Computed values

Formula  Space group  Case  Method  Remark  Result  experiment
Cs3CuSi4  #115  -  HSE06  -  E_form -0.03 eV per atom  -
Ba2Sr3O(O2)4  #12  (10-2) surface  r²SCAN  -  E_vac − E_VBM 4.54 eV  -
YZrNi2  #11  -  r²SCAN  -  crystallographic density Dx 6.79 g cm⁻³; cohesive energy (E_coh) 5.19 eV per atom; total DOS at the Fermi energy 0.679 per eV per atom  -
Mg6Ti2N  #164  -  r²SCAN  -  crystallographic density Dx 2.53 g cm⁻³; formation energy ΔEcp relative to the most competing phases 33 meV atom⁻¹; cohesive energy (E_coh) 3.17 eV per atom; total DOS at the Fermi energy 0.43 per eV per atom  -
Tl4Ca8FeTiNb10O39  #1  -  r²SCAN+U  the magnetic order is undecided  magnetization M 0.06 Bohr magnetons per atom  -
Ca2Mg2PtAs3  #194  -  r²SCAN  -  calculated Eg 0.00 eV  -
β-Y2Si2O7  C2/m  -  HSE06  -  calculated Eg 6.60 eV  -
Y2SnSb  #166  (10-14) surface  r²SCAN  -  surface energy σ 0.66 J m⁻²  -
CaYAlO4  Cmc21  -  HSE06  -  cell volume per atom 11.2 Å3/atom  -
Co3(BO3)2  Pnnm  -  r²SCAN+U  -  cell volume per atom 9.5 Å3/atom  volume = 9.49 Å³/atom (diffraction)
ordered CuSiAsSe0.25S0.75  #6  -  HSE06  -  calculated electronic band gap Eg with SOC included 1.22 eV; crystallographic density Dx 4.43 g cm⁻³; formation energy ΔEcp relative to the most competing phases 2 meV atom⁻¹  -
C15 LaIr2  -  -  r²SCAN  -  magnetization M 0.00 Bohr magnetons per atom  -
ordered Sr0.5Ca0.5Cu2  #44  -  r²SCAN  -  magnetization M 0.00 Bohr magnetons per atom  -
Ho2ScRu2Si3  #38  -  r²SCAN  -  crystallographic density Dx 7.56 g cm⁻³; formation energy ΔEcp relative to the most competing phases 23 meV atom⁻¹; total DOS at the Fermi energy 0.37 per eV per atom  -
Si39BC39Sb  P1  -  r²SCAN  -  E_form -0.24 eV per atom  -
Ba12Sr4Ca7BeMo8O48  #8  (001) surface  r²SCAN  perhaps lowered by a distortion  surface energy σ 0.94 J m⁻²  -
Zr3Ru4Bi  #123  (100) surface  r²SCAN+rVV10  -  surface energy σ 1.79 J m⁻²  -
ThGa3  #194  -  r²SCAN  -  cell volume per atom 20.6 Å3/atom  -
AgAu2Al6  #164  (01-11) surface  r²SCAN  -  surface energy σ 1.19 J m⁻²  -
WFeIr2  #63  -  r²SCAN  -  shear modulus μ 152 GPa; Young's modulus 389 GPa  -
Pr2TeSe2  #62  -  r²SCAN  -  crystallographic density Dx 6.41 g cm⁻³; formation energy ΔEcp relative to the most competing phases -1 meV atom⁻¹  -
Al2SeS2  #9  Cl-on-S substitution (Cl_S)  the study of a defect in HSE06 (with r²SCAN+rVV10's lattice and size correction)  -  HSE06 chlorine donor ionization energy 1.11 eV; acceptor transition level of the defect above the valence band maximum (HSE06) 2.07 eV; distance of the deepest charge transition level from the closer band edge, calculated with HSE06 1.11 eV  -
ScPtAs  #216  -  r²SCAN  -  magnetization M 0.00 Bohr magnetons per atom  -
TiSn3F12  P-1  -  r²SCAN  -  shear modulus μ 15 GPa; Young's modulus 34 GPa  -